MnPd2PtO6 (Cmmm) (+1.5% biaxial strain in the (001) plane) was studied in MACE-MPA-0 (machine-learned potential), where its E_strain equals 4.103 meV per atom and its average in-plane stress (tensile positive) equals 3.768 GPa.
In3Sn (Pm-3m) was studied in HISS (remark: doubtful), where its mean density of states in a window of roughly ±0.2 eV centred on E_F equals 0.388 states/eV per atom and its mean Fermi speed equals 10.94 10⁵ m/s.
As measured, YSi2 (P6/mmm) has a volume of 17.53 Å³/atom (diffraction). Within optB88-vdW, YSi2 (P6/mmm) is found to have an atomic volume of 19.3 Å3/atom.
Experimentally, unstrained CaF2 (cubic, Fm-3m) has a thermal conductivity of 9.71 W/(m K) (single crystal, 309 K). Within PBEsol, fluorite CaF2 (+1% equibiaxial strain in (110)) is found to have a lowest zone-center optical phonon frequency (negative if imaginary) of 231.8 cm-1, a lattice thermal conductivity (κ_xx + κ_yy + κ_zz)/3 at 300 K of 7.567 W m⁻¹ K⁻¹ and an average lattice thermal conductivity of the isotopically pure crystal at 300 K of 7.596 W m⁻¹ K⁻¹.